First-principles data

orthorhombic BaLa2Hg4 in #71
functional: AM05
remark: doubtful: it includes the strain energy of another functional's geometry
formation energy per atom: -0.51 eV/atom

Ga4N2PSb in Cm
functional: r2SCAN+rVV10
lattice parameter a: 11.91 Å
b-axis lattice constant: 3.608 Å
cell length c: 6.514 Å
mass density: 5.523 g/cm3
average nearest-neighbor distance: 2.019 Å
β angle of the conventional unit cell: 99.12 deg

triclinic Li4Ga2Al2Se3S5 in #1
functional: r²SCAN
remark: doubtful
electron effective mass m*: 0.45 m₀

mawsonite (Cu6Fe2SnS8)
functional: GGA-PBEsol
remark: not the ground state
atomic volume: 17.1 Å^3/atom
lab value: volume = 18.22 Å³/atom (diffraction)

trigonal CsPdO6Br in #149, +2.25% biaxial strain in the (11-20) plane
functional: PET-OMat-S (machine-learned potential)
elastic strain energy: 4.985 meV per atom
average in-plane normal stress (+ tensile, − compressive): 2.011 GPa

L12 PtNi3, -1.5% uniaxial strain along [110]
functional: PBEsol+SOC
magnetic moment per atom: 0.53 Bohr magnetons per atom
lab value: unstrained PtNi3 (Cu3Au type, Pm-3m): saturation moment per atom = 0.415 μB (0 K, ordered state)

TePCl in P3m1
functional: HSE06+D3
bulk modulus B: 29 GPa

orthorhombic Pb5Ge2Sn3 in #44, +1% biaxial strain in the (010) plane
functional: r²SCAN
lattice parameter a: 4.669 Å
b-axis lattice constant: 4.612 Å
cell length c: 33.71 Å
mass density: 7.032 g/cm3
average nearest-neighbor distance: 2.829 Å
minimum first-shell distance around Sn: 2.740 Å

monoclinic IrCo2AgAl4 in #5
functional: MACE-MPA-0 (machine-learned potential)
atomic volume: 13.3 Å^3/atom

rhombohedral Fe2Co2Ga in #166
functional: r²SCAN
magnetic moment per atom: 1.74 Bohr magnetons per atom

monoclinic Sn2Sb2Te3S2 in #8, -4.5% biaxial strain in the (100) plane, other dimensions held
functional: GGA-PBEsol
elastic strain energy: 47.37 meV per atom
average in-plane normal stress (+ tensile, − compressive): -5.906 GPa

Sc3FeSe6 in R-3
functional: HSE
remark: doubtful: the run may have ended in a false, metastable or unconverged electronic or spin state
highest spin moment of any atom: 3.895 Bohr magnetons

tetragonal YHfNi2 in #123, on the lattice of YHfIr2
functional: rev-vdW-DF2
calculated energy band gap: 0.00 eV

tetragonal Li2MnCl4 in #82
functional: GGA-PBEsol
atomic volume: 23.4 Å^3/atom

tetragonal Ba4In in #87
functional: r²SCAN
formation energy per atom: -0.26 eV/atom

rhombohedral Cd7S5SeTe in #160
functional: GGA-PBEsol
density of electronic states g(E) within roughly 0.4 eV on either side of the Fermi level: 0.132 states/eV per atom

orthorhombic In2Ga3As5 in #44
functional: HSE
calculated energy band gap: 0.75 eV
lab value: Ga0.6In0.4As (alloy, F-43m): band gap = 0.9 eV (polycrystal, direct, n-type, extrapolated to 0 K, optical absorption)

rhombohedral Ta6W in #148
functional: PET-OMAD-S (machine-learned potential)
Hill-averaged shear modulus G_H: 28.93 GPa
Young's modulus (Voigt–Reuss–Hill average): 82.54 GPa
C11: 229.5 GPa
C12: 168.2 GPa
C13: 166.3 GPa
C33: 223.5 GPa

tetragonal GdMnRuGe2 in #119
functional: GGA-PBEsol
remark: not the ground state
atomic volume: 17.0 Å^3/atom

MoPd7 in I4/mmm, -0.75% biaxial strain in the (100) plane
functional: GGA-PBEsol
density of electronic states g(E) within roughly 0.2 eV on either side of the Fermi level: 0.916 states/eV per atom
elastic strain energy: 1.388 meV per atom
average in-plane normal stress (+ tensile, − compressive): -2.061 GPa

orthorhombic Zr8Zn4InGa3 in #71, -1.5% biaxial strain in the (010) plane
functional: GGA-PBEsol
density of electronic states g(E) within roughly 0.4 eV on either side of the Fermi level: 0.703 states/eV per atom
elastic strain energy: 3.400 meV per atom
average in-plane normal stress (+ tensile, − compressive): -2.035 GPa

triclinic C4H12I6O4Ta2 in #2, on the lattice of C4H12Br6O4Ta2
functional: rVV10
calculated smallest direct gap: 1.449 eV

tetragonal Mg3Cu4Al in #139
functional: SG4
density of electronic states g(E) within roughly 0.2 eV on either side of the Fermi level: 0.239 states/eV per atom

tetragonal Co3NiCu2 in #99, +1% biaxial strain in the (001) plane, other dimensions held
functional: r²SCAN
magnetic moment per atom: 1.04 Bohr magnetons per atom